According to r2SCAN+rVV10, Cu1 O5 Ti2 in C2/c has a calculated widest band gap in the vicinity of the Fermi level of 1.030 eV and a calculated energy gap between occupied and unoccupied states of 1.030 eV. According to r2SCAN+D3(BJ), Te substituting for Br in Br1 Cl2 Nb1 O1 in C2 (sublattice concentration 1/6) has a cell length a of 12.77 Å, a lattice constant b of 3.887 Å, a lattice parameter c of 11.11 Å, an average nearest-neighbor distance at the doped site of 2.670 Å and a ΔV_atom/V_atom of 1.546 %. According to HSE06, La2 Na1 S2 Se2 Tl1 in P2/m has a volume of 29.6 Å^3/atom. According to r2SCAN, a neutral Co vacancy (site 1 of 4) in TiWCo8Al2 in P3m1 (36-atom cell) has a largest atomic shift in the host crystal of 0.208 Å. At the r2SCAN level, B1 Co1 Cr1 in Fmmm shows a magnetic moment of 0.51 μ_B/atom. According to r2SCAN+D3(BJ), beta-TeI in C2/m has a cell length a of 15.70 Å, a lattice constant b of 4.206 Å and a lattice parameter c of 12.24 Å. When TeI (C2/m) is measured, a = 15.383, b = 4.182, c = 11.999 Å (crystal structure determination, on the paper's own axes). According to r2SCAN, In1 Sn2 in I4/mmm has a volume of 27.0 Å^3/atom. According to HSE06, Ta substituting for Zr (site 2 of 3) in Zr3W3Al2C4 in P3m1 (1 in 12) (remark: doubtful: it includes the strain energy of another functional's geometry) has a substitution energy E_sub of 0.23 eV. According to PBEsol, the (100) surface of Al4 Cu2 Ir2 Ru1 in I-4m2 (8.1 Å thick) has a WF of 4.34 eV. According to r2SCAN+SOC, Al7 Ge1 Ti8 in Fmmm (middle dopant pair) has a N(E) within ~0.4 eV of E_F of 0.743 states/eV per atom. At the r2SCAN level, the (11-20) surface of Mo1 V6 in R-3 (5.6 Å thick) shows an average nearest-neighbor distance ⟨d_NN⟩ of 2.455 Å, a z_max − z_min of the slab's atomic positions of 4.493 Å and a minimum interatomic distance of 2.443 Å. According to LDA, Bi substituting for Cu in orthorhombic Cu2GeSe3 (sublattice concentration 1/10) (remark: doubtful: the average over energy may be far from the value at the Fermi level itself, and can even change the other way) has a N(E) within ~0.4 eV of E_F of 0.239 states/eV per atom. According to r2SCAN+D3(BJ), Au1 Ga1 Mg6 in I4/mmm has a calculated energy band gap of 0.00 eV. At the optPBE-vdW level, Zr substituting for Hf (site 1 of 2) in Fe1 Hf3 Pt12 in P4/mmm (sublattice concentration 1/6) shows a N(E) within ~0.4 eV of E_F of 0.534 states/eV per atom, a spin polarisation of the electronic states near the Fermi level of -29.46 %, a net μ_spin per cell of 9.495 Bohr magnetons and a max. atomic spin moment m_s of 3.356 Bohr magnetons. At the r2SCAN level, Heusler ScPt2In shows a N(E) within ~0.2 eV of E_F of 0.425 states/eV per atom and a mean Fermi speed of 8.017 10⁵ m/s. At the vdW-DF level, Hg substituting for Cu in CuHf2Bi3 in P-4m2 (1 in 4) shows a N(E) within ~0.4 eV of E_F of 0.560 states/eV per atom. According to HSE06+D3(BJ), Sb substituting for Sn (site 1 of 2) in ordered Mg1.5Zn0.5SnO3 in Pm (sublattice concentration 1/4) (remark: doubtful: it includes the strain energy of another functional's geometry) has a substitution energy E_sub of 1.69 eV. According to PBEsol, Mo1 Ni1 O6 Sr2 in Fm-3m has a bulk modulus B of 159 GPa. At the PBEsol level, Pd8 Ru1 in I4/mmm shows a calculated energy band gap of 0.00 eV. At the PBEsol level, Sb substituting for S in As1 Cu3 S4 in I-42m (sublattice concentration 1/16) shows a N(E) within ~0.4 eV of E_F of 0.327 states/eV per atom. According to r2SCAN, a neutral Ga monovacancy in Ba1 Ga1 Ir2 Sn1 in P4/nmm (30 atoms/cell) has a N(E) within ~0.4 eV of E_F of 0.407 states/eV per atom. At the HISS level, a (010) surface slab of Gd1 Si1 (ca. 8 Å thick) shows a magnetic moment of 3.77 μ_B/atom. According to r2SCAN, Ca3MgF8 in Pm-3m has a CBM effective mass of 0.63 mₑ. According to HSE06, Hf substituting for Ti in TiV in P4/nmm (1 in 16) has a N(E) within ~0.4 eV of E_F of 0.920 states/eV per atom. At the HLE16 level, V substituting for Bi in rhombohedral BiFeO3 in R3c (1 in 8) shows a net μ_spin per cell of 1.996 Bohr magnetons and a max. atomic spin moment m_s of 3.894 Bohr magnetons. At the MACE-MPA-0 (machine-learned potential) level, Mg1 Ni3 Pd1 Pt4 in Fmm2 shows a transverse acoustic velocity v_T in polycrystalline form of 2.283 km/s and a θ_D from elastic constants of 314.6 K. At the HSE06 level, As substituting for Si in Ni3 Ru1 Si8 in Fmmm (sublattice concentration 1/16) (remark: doubtful: it includes the strain energy of another functional's geometry) shows a substitution energy E_sub of 0.77 eV. At the LDA level, the (110) surface of Au3Ag2 in P4/m (18.0 Å film) shows a N(E) within ~0.2 eV of E_F of 0.260 states/eV per atom. At the r2SCAN level, KNaSmTaO5 in P4/nmm shows a volume of 14.8 Å^3/atom. According to r2SCAN, the (100) surface of As1 In3 S1 Se2 in Pmn21 (4.1 Å thick) has a calculated min. direct gap of 2.354 eV. According to PBEsol, a neutral Se monovacancy (next to 4 Cd) in ordered Cd0.875Zn0.125S0.75Se0.25 in P3m1 (48-atom cell, chemical potentials of the pure elements) has an E_f of 2.34 eV. At the HSE06 level, ordered Mg0.5Hg0.5S in Pna21 shows a volume of 24.2 Å^3/atom.